KYC8O8 (P4/mcc): theory against experiment

Volume. Calculations give 12.35 Å³/atom with r²SCAN and 12.12 Å³/atom with the RPA on the volume (on r2SCAN's orbitals). In the lab it is 12.43 Å³/atom (diffraction).